DFT results

AlCdInO$_4$ (R3m, No. 160) by DFT (PBE) (remark: doubtful: the differences between the cells may be largely numerical noise or rounding) => m$_e$* 0.21 mₑ
Ge$_3$Si$_2$Sn (Imm2, No. 44), +1% uniaxial strain along [001] by r2SCAN meta-GGA (remark: without LO-TO splitting) => highest Γ-point phonon frequency 403 cm-1
AgNiZr$_2$ (P4/mmm, No. 123) by PET-OMat-S (machine-learned potential) => bulk modulus 110 GPa
ordered In$_{0.75}$Ga$_{0.25}$Se (I-42m, No. 121), -0.75% uniaxial strain along [001] by r2SCAN meta-GGA => lattice parameter along the a axis 8.148 Å, c lattice constant 6.542 Å, mass per unit volume 5.583 g cm⁻³, ⟨d$_{NN}$⟩ 2.668 Å, shortest Ga–X distance (X in the first shell) 2.438 Å, longest Ga–neighbour distance in the first coordination sphere 2.438 Å
ordered PtGe$_{0.5}$Si$_{0.5}$ (P2$_1$, No. 4) by PET-OMat-S (machine-learned potential) (remark: without LO-TO splitting) => highest Γ-point phonon frequency 358 cm-1
O$_6$PbSnTi$_2$ (P4/mmm, No. 123) by DFT (PBEsol) => hole effective mass (harmonic mean over directions) 0.395 mₑ
ordered AlP$_{0.5}$As$_{0.5}$ (R3m, No. 160) by PET-OMAD-S+D3(BJ) (machine-learned potential) => atomic volume 21.1 A^3/atom
WC-type NTa by PET-OMat-S (machine-learned potential) => bulk modulus 341 GPa; vs observed: bulk modulus = 351 GPa (powder, in situ high-pressure X-ray diffraction)